First-principles data

PET-MAD-S 1.6 (machine-learned potential) run on CaAgAsS4 in C2, monoclinic finished: ω_max(Γ) of the simulation cell = 411.6 1/cm
PET-OMat-S (machine-learned potential) run on GdTaO4 in P2/c finished: mean atomic volume = 13 Å³/atom [experiment: volume = 12.61 Å³/atom (diffraction)]
DFT (LDA) run on C18H10Cl2O2Te2 in P-1 (remark: doubtful: it includes the strain energy of another functional's geometry) finished: heat of formation = -0.1 eV atom⁻¹
HSEsol run on KMgAsO4 in I-4 finished: calculated bandgap energy = 5.9 eV
rev-vdW-DF2 run on C2BrNO in P-1, triclinic, lattice parameters set to C2ClNO values finished: conduction-band effective mass = 2.05 m0
DFT (PBEsol) run on La8Sb3As2S3 in C2/m, +1% uniaxial strain along [001], other dimensions held finished: calculated bandgap energy = 0.0 eV
DFT (PBEsol) run on Mo2IrAg2Pt3 in Pmm2, orthorhombic, lattice parameters set to Mo2IrCo2Pt3 values finished: K_0 = 396 GPa
hybrid DFT (HSE06) run on Pb2CaB6O12 in R-3, rhombohedral, under biaxial strain of -1.5% in the (0001) plane finished: calculated lowest direct band-gap energy E_dir = 5.668 eV